formula & space group & observed & method & volume [Å³ per atom] \\
\hline
C$_{4}$H$_{5}$ON$_{2}$Br & P$\bar{1}$ & volume 11.53 Å³/atom (293 K, diffraction) & r2SCAN+rVV10 & 10.7 \\
K$_{2}$Np$_{3}$VO$_{12}$ & C2/m & - & r²SCAN & 17.1 \\
KCu$_{4}$(PO$_{4}$)$_{3}$ & P$\bar{1}$ & volume 11.85 Å³/atom (diffraction) & r²SCAN & 11.9 \\
Y$_{3}$Mg$_{2}$TiS$_{8}$ & R$\bar{3}$m & - & r²SCAN & 23.5 \\
Rb$_{3}$PaTe$_{4}$ & Cmmm & - & r2SCAN+rVV10 & 41.9 \\
BaCaMgIn & F$\bar{4}$3m & - & r²SCAN & 34.4 \\
C$_{12}$H$_{20}$O$_{4}$ & P2$_{1}$ & - & r2SCAN+rVV10 & 7.5 \\
Pd14AuTe & Amm2, No. 38 & - & r²SCAN & 15.5 \\
eriochalcite (CuCl$_{2}$·2H$_{2}$O) & - & volume 12.24 Å³/atom (100 K, diffraction) & r2SCAN+rVV10 & 11.9 \\
CoMnV$_{4}$O$_{12}$ & P1 & - & r2SCAN+U & 13.7 \\
La2ZnS4 & Pnma & - & r2SCAN+rVV10 & 27.2 \\
PuMoN$_{3}$ & P2$_{1}$/m & - & r²SCAN & 15.2 \\